SnSi3 in No. 160, under uniaxial strain of -1.5% in the [0001] direction
functional: PBEsol0
calculated direct band gap: 1.506 eV

β-NaS in P63/mmc, +1% biaxial strain in the (0001) plane, other dimensions held
functional: PBEsol
calculated direct band gap: 1.254 eV

half-Heusler PtTiGe, ε_biax = -0.8% in the (001) plane
functional: PBE+SOC
calculated direct band gap: 1.560 eV

PbNa2O2 in No. 19
functional: HSE06@PBE
calculated direct band gap: 3.348 eV

TeI2 in No. 136
functional: HSE06@PBE
calculated direct band gap: 1.484 eV

Zn5Cd3O8 in No. 6
functional: HSE06@PBE
calculated direct band gap: 1.667 eV

InSc2N3 in No. 139
functional: GW (G₀W₀@PBE)
calculated direct band gap: 1.503 eV

GeBr4 in No. 14, at a pressure of 1 GPa
functional: HSE06@PBE
calculated direct band gap: 4.131 eV

CdZn3Mg2O6 in No. 8, under uniaxial strain of -3% in the [010] direction
functional: PBEsol
calculated direct band gap: 1.069 eV

MoSeS in No. 164, ε_biax = -0.8% in the (0001) plane
functional: r2SCAN+D3(BJ)
calculated direct band gap: 0.938 eV

BaSrZr2O6 in P4/mmm, +1.5% biaxial strain in the (001) plane, other dimensions held
functional: PBE0@PBE
calculated direct band gap: 6.012 eV

ZnMgO2 in No. 156, under uniaxial strain of -1.5% in the [1-100] direction
functional: GLLB-SC
calculated direct band gap: 3.836 eV
experimental value: ZnMgO2 (alloy, P63mc): band gap = 4.5 eV (film)

SnS2 in No. 122, +2.4% [001]/[110] shear strain
functional: PBE0@PBE
calculated direct band gap: 3.221 eV
experimental value: unstrained SnS2 (P-3m1): smallest direct gap = 2.88 eV (optical measurement)

PbTi2SnO6 in P4mm, +1.5% biaxial strain in the (110) plane
functional: HSEsol
calculated direct band gap: 2.899 eV

NbLaO4 in No. 115, cell parameters taken from YNbO4
functional: GW (G₀W₀@PBE)
calculated direct band gap: 2.231 eV
experimental value: unstrained NbLaO4 (monoclinic fergusonite, C2/c): band gap = 4.35 eV (powder, UV-vis diffuse reflectance)

Ti2SnSrO6 in No. 123, cell parameters taken from SrSnZr2O6
functional: r2SCAN0
calculated direct band gap: 3.801 eV